First-principles data

CdZn₃O₄ [R3̄m] by hybrid DFT (HSE06) → theoretical smallest direct gap 1.945 eV; vs experiment: CdZn3O4 (alloy, P63mc): band gap = 2.46 eV (film, near-band-edge luminescence)
Cd2Hg3Te5 [I-4m2] by r2SCANh → theoretical smallest direct gap 0.434 eV
TiZrPtS₆ [P3m1], at p = 2 GPa by TM (remark: doubtful: the gap is so narrow that the bands may be crossed or inverted) → theoretical smallest direct gap 0.243 eV
C₆F₄I₂ [P2₁/c] by HSE06+D3 → theoretical smallest direct gap 4.032 eV